Calculated properties

crystal	space group	system	measured	method	atomic volume [A^3/atom]
PtGe4S2Se3	R3m	-	-	PBEsol	19
Sr4CoAu	P4/mmm	-	-	r²SCAN	38
Ti3Ag	Pm-3n	-1% (001) biaxial strain	unstrained Ti3Ag (P4/mmm): volume = 17.31 Å³/atom (diffraction)	OFR2	16
TaRuNiCu	Pmmm	-2.4% (001) biaxial strain	-	r²SCAN	13
In2TeS	P1	-	-	r2SCAN+D3(BJ)	29
Si4GeSn3	Cm	-	-	PET-OMat-S (machine-learned potential)	26
MgS	R3m	-	MgS (Fm-3m): volume = 17.61 Å³/atom (diffraction)	PBEsol	23
CsOsF6	R-3m	-	-	PBEsol	19
YCoAl2	Cmcm	ε_[100] = +1%, uniaxial	-	PBEsol	17
Al2PAs	P3m1	ε_[0001] = +3%, uniaxial	-	LDA	22
Be2ZnCdSe4	Pm	-	-	PET-OMat-S (machine-learned potential)	22
AgCl	P63mc	-	AgCl (Fm-3m): volume = 21.33 Å³/atom (diffraction)	WC	26